CdIrO3 (No. 167); a learned potential, which relaxed it where DFT didn't; volume, as a learned potential alone relaxes it: 11.14 Å³ per atom; formation energy, as a learned potential alone relaxes it: -0.941 eV per atom; energy above rivals, as a learned potential alone relaxes it: 112 meV per atom
Na2Pb2Te3 (No. 166); r²SCAN; density: 5.97 g/cm³; energy above competing phases: 39 meV/atom; cohesive energy: 2.82 eV/atom
ZrP (R3m); r²SCAN; resistivity at 300 K: 38 μΩ cm
Na3CrO3F3 (No. 1); HSE; calculated band gap: 3.9 eV
Zr3Te (No. 82); r²SCAN; formation energy: -0.6 eV per atom
Li5Zn4 (P-3m1); GGA-PBEsol; logarithmic mean energy of the phonons that couple: 16.2 meV; London penetration depth without defects: 35 nm; coherence length without defects: 1400 nm; product of λ and the phonons' mean square energy: 258 meV²
36H-SiC (P3m1); r2SCAN+rVV10; calculated band gap: 2.2 eV [measured: SiC (4H, P63mc): band gap = 3.2 eV (scanning tunnelling spectroscopy)]
K2CdSn4 (Imm2); r2SCAN+rVV10; volume: 39 Å³ per atom
IrPS (No. 31); Slack's formula on r2SCAN's elastic constants; lattice thermal conductivity at 300 K by Slack's formula: 33.5 W/(m K)
LiPtH (No. 123); r²SCAN; density: 11.62 g/cm³; energy above competing phases: 33 meV/atom; cohesive energy: 3.69 eV/atom; states at Fermi level: 0.20 per eV per atom
ScZr2O5Br (No. 11); HSE06+D3; formation energy: -3.4 eV per atom
Ba2BiSbO6 (No. 148); r²SCAN; density: 7.41 g/cm³; energy above competing phases: -42 meV/atom; cohesive energy: 4.83 eV/atom
LaAlH6 (No. 148), temperature: 300, bands: hse06, carriers: holes, doping: 19; phonons at Γ and the response to a field (r2SCAN); static permittivity, as AMSET was given it: 16.2; polar phonon's effective energy: 81 meV
NaRaAu (No. 63); r²SCAN; volume: 38 Å³ per atom
MgBe2F6 (C2); r²SCAN (remark: without LO-TO splitting); highest zone-center phonon frequency: 868 cm⁻¹
Ni3Pd3Ge2Si (No. 189); GGA-PBEsol; resistivity at 300 K of a square wire 8 nm wide: 34.9 μΩ cm